First-principles data

At the r2SCAN level, anhydrite III (CaSO₄) (P6₂22) shows a formation energy of -2.4 eV per atom. Experiment gives CaSO4 (P6222) a formation enthalpy of -340.4 kcal/mol (α, soluble).

At the r2SCAN level, Cu₃As (Pm-3m) shows a density of 8.64 g/cm³, an energy above competing phases of 47 meV/atom and a states at Fermi level of 0.28 per eV per atom. As measured, Cu3As (cubic, I-43d) has a density of 8 g/cm³.

At the G0W0 from HSE06 level, chalcopyrite AgGaSe₂ (I-42d) (start: HSE06) shows a least direct gap by G0W0 from HSE06 of 1.84 eV and an excess of the least direct gap over the band gap by G0W0 from HSE06 of 0.00 eV. As measured, it has a band gap of 1.8 eV (powder, optical band gap).

According to r2SCAN+rVV10, the (112) surface of Hf₅O₂ (C2/c) has a work function of 3.9 eV.

At the r2SCAN level, TiPt5Si (P4/mmm) shows a bulk modulus of 246 GPa.

At the r2SCAN level, Y₄Ga₂O (P2₁/m) shows an elongation of the equilibrium shape of 1.07, a flatness of the equilibrium shape of 1.022, a share of the equilibrium shape on its main form of face of 19 %, a mean surface energy of the equilibrium shape of 1.08 J/m², a formation energy of a 5 nm particle of -1.119 eV per atom and a sphericity of the equilibrium shape of 0.94.

At the r2SCAN level, AlV₃O₉ (C2/c) shows a formation energy of -2.6 eV per atom.

According to RPBE, the (110) surface of Fe₂NiB (I-4) has an adsorption energy of H by RPBE of -0.47 eV, an adsorption energy of S by RPBE of -1.86 eV and an adsorption energy of H less that of S by RPBE of 1.39 eV.

According to r2SCAN, the (110) surface of Hf3Cu4Si4 (Immm) has a surface energy of 1.7 J/m².

According to r2SCAN+rVV10, Cd₂ZnSe₃ (Imm2) has a flatness of the equilibrium shape of 1.008.

According to r2SCAN, the (310) surface of Nd₄Cu₂O₇ (C2/m) has a surface energy of 0.9 J/m².

At the r2SCAN+rVV10 level, La₂NiP (Cmcm) shows an elongation of the equilibrium shape of 1.02, a flatness of the equilibrium shape of 1.162, a share of the equilibrium shape on its main form of face of 59 %, a mean surface energy of the equilibrium shape of 0.89 J/m² and a formation energy of a 5 nm particle of -0.788 eV per atom.

At the r2SCAN level, the (10-11) surface of Co3Si2 (P-3m1) (no spin) shows a work function of 4.8 eV.

According to r2SCAN, TiTa₂ (P4₂/mnm) has a density of 12.80 g/cm³, an energy above competing phases of 49 meV/atom, a cohesive energy of 6.82 eV/atom and a states at Fermi level of 1.06 per eV per atom.

At the PBE0 level, Mg₈MnSc₁₅O₃₂ (C2/m) shows a formation energy of -3.4 eV per atom.

At the PBE0 level, K₈Li₈Pb₇SiF₄₈ (P312) shows a calculated band gap of 6.5 eV.

According to G0W0 from r2SCAN, BaZnO₂ (P3₁21) (start: r²SCAN) has a least direct gap by G0W0 from r2SCAN of 4.43 eV and an excess of the least direct gap over the band gap by G0W0 from r2SCAN of 0.00 eV.

According to the study of adsorption in HSE06+D4 (starting from r2SCAN's structures), the (10-1) surface of MnBO3 (C2/c) has an adsorption energy of OH by HSE06+D4 of 1.55 eV.

At the r2SCAN+rVV10 level, Bi2OS2 (P4/nmm) shows a density of 7.62 g/cm³, an energy above competing phases of -6 meV/atom and a cohesive energy of 3.58 eV/atom.

According to r2SCAN, V2WOs (Fm-3m) has a volume of 14 Å³ per atom.

At the r2SCAN level, TiSn₃O₈ (Immm) shows a density of 6.30 g/cm³, an energy above competing phases of 28 meV/atom and a cohesive energy of 5.27 eV/atom.

At the r2SCAN level, Cu₃(PO₄)₂ (P-1) shows a net magnetic moment of 0.0 μB per atom.

According to r2SCAN, LiBa₁₂Au₇ (R-3) (nonmagnetic calculation) has a density of 5.88 g/cm³, a cohesive energy of 3.05 eV/atom and a states at Fermi level of 0.914 per eV per atom.

At the r2SCAN level, interstitial Cl in Nb3AlC (Cmcm) shows a change of the cell's net moment with one Cl atom added of 0.00 μB.